Computed values

Calculations on Ga2AsPS6Se2 (P1) with r²SCAN+D3(BJ) yield an average high-frequency dielectric constant of 5.619 and a mean long-wavelength refractive index of 2.370.

With r²SCAN+rVV10, we obtain for Y2InS (R-3m) a formation energy of -1.49 eV atom⁻¹.

Calculations on wurtzite aluminum antimonide with WC yield a calculated minimum direct energy gap of 0.984 eV. In the lab, AlSb (F-43m) shows a smallest direct gap of 2.22 eV.

With r2SCAN meta-GGA, we obtain for Nb (Fd-3m) an electron mean free path (EMFP) at 300 K of 3.599 nm.

With r2SCAN meta-GGA, we obtain for AlIn₃N₃As (Cm, No. 8) a cell volume per atom of 16.7 Å3/atom.

With DFT (PBEsol), we obtain for ordered Mg₀.₅Zn₀.₅GeAs₂ (I4̄, No. 82) (remark: without LO-TO splitting) a highest-frequency Γ mode without LO–TO splitting of 305 cm^-1.

Calculations on Al₃Fe₂Mn (P4/mmm, No. 123) (under an applied pressure of 12 GPa) with rev-vdW-DF2 yield a cell volume per atom of 11.3 Å3/atom.

With PET-OMAD-S (machine-learned potential), we obtain for PtSnO₄ (Fdd2, No. 43) a cell volume per atom of 11.4 Å3/atom.

Calculations on AuAsTe₄ (C2/m, No. 12) (under an applied pressure of 4.5 GPa) with DFT (PBEsol) yield a cell volume per atom of 24.7 Å3/atom.

With DFT (PBEsol), we obtain for Cu₂CoBaO₄ (P4/mmm, No. 123) a near-Fermi-level density of states (DOS, window half-width ≈ 0.2 eV) of 0.744 states/eV per atom, a spin polarization near the Fermi level of -77.69 % and a largest local spin magnetic moment μ_spin of 1.326 μ_B.

With rVV10, we obtain for silver metaborate (AgBO₂) (C2/c, No. 15) a cell volume per atom of 12.5 Å3/atom.

With HSE06 hybrid DFT, we obtain for GaRhSr (P4/nmm, No. 129) ((001) in-plane biaxial strain of +1.5%, no out-of-plane cell relaxation) (remark: without LO-TO splitting) a highest-frequency Γ mode without LO–TO splitting of 220 cm^-1.

Calculations on calcium metasilicate (CaSiO₃) (P2₁2₁2₁, No. 19) with DFT (PBEsol) yield a calculated band-gap energy of 4.87 eV.

With DFT (PBEsol), we obtain for ordered Ga₀.₆₂₅Al₀.₃₇₅N (R3m, No. 160) (remark: without LO-TO splitting) a highest-frequency Γ mode without LO–TO splitting of 811 cm^-1.

Calculations on FrLaO2 (P63/mmc) with DFT (PBEsol) yield a single-crystal elastic constant C33 of 105.6 GPa, a single-crystal elastic constant C44 of 14.67 GPa, a Poisson's ratio (Voigt–Reuss–Hill average) of 0.320, a longitudinal sound speed in the polycrystalline material of 3.794 km s⁻¹, a speed of sound (shear waves, polycrystal) of 1.953 km s⁻¹ and a Θ_D (elastic) of 235.4 K.

With GW (G₀W₀@r²SCAN), we obtain for rutile germania (P4₂/mnm, No. 136) (uniaxial strain ε = +0.8% along [001]) a calculated minimum direct energy gap of 4.094 eV. In the lab, unstrained GeO2 (rutile, P42/mnm) shows a band gap of 4.68 eV.

With DFT (PBEsol), we obtain for calcium fluoride (CaF₂) (Fm3̄m, No. 225) (+2% (110) biaxial strain) an elastic strain energy of 4.648 meV/atom and an average in-plane stress (σ_xx + σ_yy)/2 (tensile > 0) of 2.727 GPa.

Calculations on CuSi (Immm, No. 71) (under an applied pressure of 7.5 GPa) with HSE06 hybrid DFT yield a lowest q = 0 optical phonon frequency ν_opt (minus sign if imaginary) of 85.32 cm^-1.

With DD-RSH-CAM, we obtain for In₂TlKCl₄ (P2/m, No. 10) (lattice parameters set to RbTlIn₂Cl₄ values) a calculated band-gap energy of 3.66 eV.

With r2SCAN meta-GGA, we obtain for MnCo2Sn3 (Cmmm) (+1% biaxial strain in the (100) plane) (remark: doubtful: the cells may be in different spin or electronic states, so their differences needn't come from the stated change; without LO-TO splitting) a highest-frequency Γ mode without LO–TO splitting of 247 cm^-1.

Calculations on AlAg₂Cu (I4/mmm, No. 139) with DFT (PBEsol) yield a lowest q = 0 optical phonon frequency ν_opt (minus sign if imaginary) of 83.26 cm^-1.

With r2SCAN meta-GGA, we obtain for Pd₃Zr (Pm3̄m, No. 221) a room-temperature resistivity of 16.4 micro-ohm cm.

With HSE06 hybrid DFT, we obtain for ordered Au₂AgZn₀.₅Cd₀.₅ (I4/mmm, No. 139) a calculated band-gap energy of 0.00 eV.

Calculations on GaY₅N₆ (P2/m, No. 10) with BLYP yield a hole effective mass (harmonic mean over directions) of 0.397 mₑ.

Calculations on Al₂CuRu₃ (P3m1, No. 156) with r2SCAN meta-GGA yield an ab-plane electron-phonon resistivity at 300 K of 48.00 micro-ohm cm, a c-axis electron-phonon resistivity at 300 K of 89.02 micro-ohm cm, an electron-phonon coupling parameter of 0.972 and an electron mean free path (EMFP) at 300 K of 2.130 nm.

With r2SCAN meta-GGA, we obtain for BiTiS₂ (P6̄m2, No. 187) a lowest q = 0 optical phonon frequency ν_opt (minus sign if imaginary) of 46.12 cm^-1.

With r²SCAN+SOC, we obtain for NiTa (P4/nmm, No. 129) (+0.75% (001) biaxial strain) a near-Fermi-level density of states (DOS, window half-width ≈ 0.2 eV) of 0.520 states/eV per atom, a mean Fermi speed of 4.511 10⁵ m/s, an elastic strain energy of 1.596 meV/atom and an average in-plane stress (σ_xx + σ_yy)/2 (tensile > 0) of 2.350 GPa.

With WC, we obtain for CuAg₂Co (P4/mmm, No. 123) (remark: doubtful: it includes the strain energy of another functional's geometry) a formation energy of 0.33 eV atom⁻¹.

Calculations on Rb2LiLuF6 (Fm-3m) with DFT (PBEsol) yield a lowest q = 0 optical phonon frequency ν_opt (minus sign if imaginary) of 75.20 cm^-1, an average high-frequency dielectric constant of 2.292, a mean long-wavelength refractive index of 1.514 and a birefringence n_∥ − n_⊥ relative to the optic axis of 0.000.

With MACE-MPA-0 (machine-learned potential), we obtain for AlB2 (P6/mmm) (-0.5% uniaxial strain along [0001]) a cell volume per atom of 8.4 Å3/atom.

With HSE06 hybrid DFT, we obtain for RbCl₂ (I4/mmm, No. 139) a calculated band-gap energy of 4.24 eV.

Calculations on MgBeC4 (Cmmm) with rVV10 yield a frequency of the highest optical mode at Γ in the computed cell of 1964 cm^-1.